Within DFT (PBE), CdO7PbSi2 (C2) is found to have a volume of 13.1 Å³ per atom. C5Mo2Si3 (P3m1) was studied in MACE-MPA-0 (machine-learned potential), where its elastic constant C44 equals 71.46 GPa. Li2S4SnZn (I-4) was studied in DFT (r2SCAN), where its volume equals 21.3 Å³ per atom. Within r2SCAN+D3(BJ), AlN (under uniaxial strain of -0.8% in the [11-20] direction) is found to have a mean electron mass of 0.31 electron masses. MoSe9W2 (P-3m1) was studied in DFT (r2SCAN), where its energy of formation equals 0.18 eV per atom. AlNi (P4/mmm) (same cell size and shape as TiAl) was studied in DFT (PBE), where its density of states within about 0.2 eV of the Fermi level equals 0.661 states/eV per atom, its mean Fermi velocity equals 4.566 10⁵ m/s and its largest spin moment on one atom equals 0.000 μB. NaO (Immm) (biaxial ε∥ = -3.6%, (010) plane) was studied in DFT (PBE) (remark: without LO-TO splitting), where its top optical phonon equals 834 cm⁻¹. As measured, unstrained NaO (P-62m) has a highest zone-centre phonon of 794 cm⁻¹ (powder, Raman). GaO3Sc (R32) was studied in DFT (r2SCAN) (remark: doubtful), where its hole mass (harmonic mean over directions) equals 1.419 m_e. Within DFT (PBE), BaO6SrTi2 (Fm-3m) (applied [001]–[110] shear of +2.25%) is found to have a computed smallest direct gap of 1.692 eV. Measurements on BaO6SrTi2 (alloy, Pm-3m) find a smallest direct gap of 3.96 eV (film, optical transmittance). Within rev-vdW-DF2, N4NbRu2V (Cm) (biaxial ε∥ = +1.2%, (001) plane) is found to have a density of states within about 0.2 eV of the Fermi level of 0.541 states/eV per atom. Within DFT (PBEsol), Ga5Mg (P-6m2) is found to have a lattice constant a of 3.076 Å, a density of 5.661 g/cm³ and a mean distance to the nearest neighbour of 2.818 Å. Within PBE+D3(BJ), GeO16Si6Sn (C2) (biaxial ε∥ = +1%, (010) plane) is found to have a computed band gap of 3.98 eV.